Computed values

ScAu [Pm$\bar{3}$m, no. 221] by optB88-vdW → theoretical energy band gap 0.00 eV [expt.: band gap 0 eV (CsCl type, a metal, no gap)]
half-Heusler ScNiSb [F$\bar{4}$3m, no. 216] by PBEsol → theoretical energy band gap 0.26 eV [expt.: band gap 0.38 eV (Arrhenius fit of resistivity)]
AlBN2 [R3m], +3% biaxial strain in the (0001) plane by HSE03 → theoretical energy band gap 4.03 eV
diamond (C) by GW (G0W0 from PBE) → theoretical energy band gap 5.50 eV [expt.: band gap 5.45 eV (diamond)]
rock-salt CsF [Fm$\bar{3}$m, no. 225] by PBE0@PBE → theoretical energy band gap 8.27 eV [expt.: band gap 10.0 eV]
A-La$_{2}$O$_{3}$, [0001] axis strained uniaxially by -3.6% by PBEsol → theoretical energy band gap 3.64 eV [expt.: unstrained La2O3 (P-3m1): band gap 5.4 eV]
Sc$_{2}$InN$_{3}$ [P$\bar{3}$m1, no. 164] by HSE06 → theoretical energy band gap 2.15 eV
fluorite-type SrCl$_{2}$ [Fm$\bar{3}$m, no. 225] by HSE06@PBE → theoretical energy band gap 6.71 eV [expt.: band gap 7.5 eV]